{"compound": "B4Co3Ni", "space_group": "Pm, monoclinic", "method": "r2SCAN", "mass density [g cm⁻³]": 7.56, "formation energy with respect to competing phases [meV atom⁻¹]": 1, "E_coh [eV per atom]": 5.73, "DOS(E_F) [per eV per atom]": 0.37}
{"compound": "BiCd2O6P", "space_group": "Pnma, orthorhombic", "method": "r²SCAN+U, scaled to measurement", "Mn²⁺ emission energy (r2SCAN+U) [eV]": 1.73}
{"compound": "Ga3Re", "space_group": "Cmcm, orthorhombic", "method": "r2SCAN", "formation energy per atom [eV per atom]": -0.06}
{"compound": "AuLa", "space_group": "Fm-3m, cubic", "system": "(311) facet", "method": "PBE", "surface energy [J m-2]": 0.76}
{"compound": "As2KRh5Zr", "space_group": "P4/mmm, tetragonal", "method": "PBE", "formation energy per atom [eV per atom]": -0.63}
{"compound": "ScNiGa5", "space_group": "P4/mmm", "system": "interstitial H", "method": "r2SCAN", "H binding energy (one added atom) [eV]": -0.82, "excess volume of the cell with one added H atom over the pristine cell [Å^3]": 3.9, "change in total magnetization of the cell upon insertion of one H atom [μ_B]": 0.00}
{"compound": "zinc gallium sulfide (ZnGa2S4)", "space_group": "P2_1/m, monoclinic", "system": "(001) facet", "method": "r²SCAN+rVV10", "IP [eV]": 6.87}
{"compound": "copper containing trace thallium at 340 °C under an applied −0.5 GPa", "method": "LDA", "remark": "positive pressure is hydrostatic tension", "exchange barrier E_ex [eV]": 0.317, "solute-induced relaxation volume [Å^3]": 11.8, "attempt frequency [THz]": 2.20, "decimal logarithm of the solute diffusion coefficient in square centimetres per second": -16.49}
{"compound": "CeLa2O5", "space_group": "R-3m, rhombohedral", "method": "r2SCAN", "formation energy per atom [eV per atom]": -3.69}
{"compound": "K2S4Zn3", "space_group": "P-4m2, tetragonal", "system": "phosphorus dopant on a sulfur site (P_S)", "method": "the study of a defect in HSE06 (on r²SCAN's structures)", "HSE06 donor ionization energy [eV]": 2.50, "acceptor transition level of the defect above the valence band maximum (HSE06) [eV]": 0.74, "distance of the deepest charge transition level from the closer band edge, calculated with HSE06 [eV]": 0.74}
{"compound": "stillwellite-type AsBBaO5", "method": "r2SCAN", "average volume per atom [Å^3/atom]": 13.8, "observed": "AsBBaO5 (P31): volume 13.54 Å³/atom (diffraction)"}
{"compound": "AlF2O6P2Rb", "space_group": "P-3m1, trigonal", "method": "r2SCAN", "mass density [g cm⁻³]": 3.01, "formation energy with respect to competing phases [meV atom⁻¹]": -4, "E_coh [eV per atom]": 5.31}
{"compound": "AuIrSr2", "space_group": "Fm-3m, cubic", "system": "(100) facet, another cut", "method": "PBE", "surface energy [J m-2]": 1.31}
{"compound": "GaInS3", "space_group": "Cmc2_1, orthorhombic", "system": "(100) facet", "method": "HSE06, with the vacuum from r²SCAN+rVV10", "HSE06 ionisation potential (IP) [eV]": 7.01, "EA (HSE06) [eV]": 4.23}
{"compound": "GeScSr", "space_group": "I4/mmm, tetragonal", "method": "PBE", "formation energy per atom [eV per atom]": -0.60}
{"compound": "AlGaS3", "space_group": "R-3m, rhombohedral", "system": "(0001) facet", "method": "HSE06, with the vacuum from r²SCAN+rVV10", "ionisation energy (IE) of the most stable crystal face calculated with HSE06 [eV]": 7.86, "EA (HSE06) [eV]": 5.18}
{"compound": "LiZnVO4", "space_group": "P4122", "method": "HSE06", "computed minimum vertical gap between the valence and conduction bands [eV]": 4.40}
{"compound": "Bi3I4LaO4", "space_group": "Amm2, orthorhombic", "method": "HSE06", "computed minimum vertical gap between the valence and conduction bands [eV]": 2.49}
{"compound": "PdTl", "space_group": "Pm-3m, cubic", "method": "r2SCAN", "net magnetization [μ_B/atom]": 0.00}
{"compound": "NiO/NiO/Ag(100)", "method": "r²SCAN", "work function Φ [eV]": 3.72, "ordering energy (ΔE_ord) [meV]": 92.5, "film force per unit width [N/m]": 5.05, "interfacial separation energy [J m-2]": 0.948}
{"compound": "BaBe2N2", "space_group": "I4/mcm", "method": "the study of doping limits (r²SCAN, against HSE06's band edges)", "p-type pinning energy relative to the VBM [eV]": 0.31, "n-type Fermi-level limit below E_C [eV]": -1.20}
{"compound": "C4Y2Zr3", "space_group": "P-3m1, trigonal", "method": "r2SCAN", "average volume per atom [Å^3/atom]": 16.2}
{"compound": "YBiV2O8", "space_group": "I-4m2", "method": "HSE06", "computed E_gap [eV]": 4.05, "observed": "Bi0.5Y0.5VO4 (alloy, I41/amd): band gap 2.7 eV (diffuse reflectance onset)"}
{"compound": "O2Rb2Sn", "space_group": "P2_1/c, monoclinic", "system": "(010) facet", "method": "r²SCAN+rVV10", "IP [eV]": 3.49}